At the DFT-r2SCAN level, Na3Cl2Br (space group No. 187) (-3% biaxial strain in the (0001) plane) shows a mean atomic volume of 22.4 A^3/atom.

At the vdW-DF-cx level, AgInTe2 (silver indium ditelluride) (space group No. 160) (+0.8% biaxial strain in the (11-20) plane) shows a mean atomic volume of 33.9 A^3/atom. Experimentally, unstrained AgInTe2 (I-42d) has a volume of 33.02 Å³/atom (diffraction).

According to DFT-PBEsol, BaMo6S8 Chevrel phase (-1.6% biaxial strain in the (0001) plane) has a mean atomic volume of 18.4 A^3/atom. Experiment gives unstrained BaMo6S8 (R-3) a volume of 19.54 Å³/atom (177 K, diffraction).

At the MACE-MPA-0 (machine-learned potential) level, Zr2SiPb (space group Pmn21) (-1% uniaxial strain along [010]) shows a mean atomic volume of 21.3 A^3/atom.

At the MACE-MPA-0 (machine-learned potential) level, BaSrZr2S6 (space group P-6m2) shows a mean atomic volume of 25.9 A^3/atom.

At the rSCAN level, antiperovskite Ti3InC shows a mean atomic volume of 15.1 A^3/atom.

According to DFT-PBEsol, Mn2Fe2N (space group No. 65) (-0.75% uniaxial strain along [001]) has a mean atomic volume of 10.0 A^3/atom.

According to DFT-PBEsol, InSe (space group Pnnm) (started as P21/c) has a mean atomic volume of 25.3 A^3/atom.